* Zn3PdRh2 in P4/mmm, (100) plane strained biaxially by +0.5%: PET-OMat-S (machine-learned potential) volume 14.1 Å³/atom
* SrRu2O6 in P-31m, -3% biaxial strain in the (0001) plane: DFT (LDA) volume 12.8 Å³/atom
* ZnRuTi2 in P4/mmm, uniaxial [001] strain of -1%: MS1 volume 14.8 Å³/atom
* Sn2Zn3CdO8 in R-3m: PET-OMAD-S (machine-learned potential) volume 12.1 Å³/atom
* BeO2 in Pa-3, +2% biaxial strain in the (001) plane: DFT-r2SCAN volume 6.7 Å³/atom
* Ti3SSe5 in P3m1: GFN1-xTB (tight binding) (remark: doubtful: it relaxed to a cell whose proportions differ from the given one's by over 8%) volume 19.2 Å³/atom
* ZnCdCaS3 in Cm: DFT-PBEsol volume 24.3 Å³/atom
* Ag2KSbSe4 in I-42m, (100) plane strained biaxially by -0.5%: DFT-PBEsol volume 28.0 Å³/atom
* BiBa2I in R-3m: PET-OMAD-S (machine-learned potential) volume 45.0 Å³/atom
* Ti6HfSiC4 in P-6m2: r²SCAN+rVV10+SOC volume 12.7 Å³/atom
* SiSe2 (silicon diselenide) in P2_1/c: rVV10 volume 27.0 Å³/atom; vs lab value: SiSe2 (Ibam): volume 28.28 Å³/atom (diffraction)
* AlSr2O3H in I4mm, (110) plane strained biaxially by +1.5%: r²SCAN+rVV10 volume 13.1 Å³/atom
* MgZrCuAg in F-43m: DFT (LDA) volume 16.6 Å³/atom
* BaRh2GeAs in I4mm: DFT-PBEsol volume 20.8 Å³/atom
* Al2InP3 in P3m1, P = 1 GPa: DFT-r2SCAN volume 21.9 Å³/atom
* AlHgSeI in P3m1: SevenNet-0 (machine-learned potential) (remark: doubtful: it relaxed to a cell whose proportions differ from the given one's by over 8%) volume 40.3 Å³/atom
* In3P2As in C222: GFN1-xTB (tight binding) volume 27.0 Å³/atom
* rock-salt NbC in Fm-3m: r²SCAN+D3(BJ) volume 11.1 Å³/atom; vs lab value: volume 11.16 Å³/atom (diffraction)
* Cr2Ta3 in R-3m: DFT-PBEsol volume 15.1 Å³/atom
* Li2SbTe in Amm2: DFT-r2SCAN volume 24.9 Å³/atom
* LiIr2Zr in P4/mmm: DFT-HSE06 volume 15.0 Å³/atom
* VK3Se4 in I-43m: DFT (LDA) volume 28.2 Å³/atom
* Sr4PN3 in Cm: r²SCAN+SOC volume 24.9 Å³/atom
* HgPdTl2F6 in C2/m: SevenNet-l3i5 (machine-learned potential) volume 18.5 Å³/atom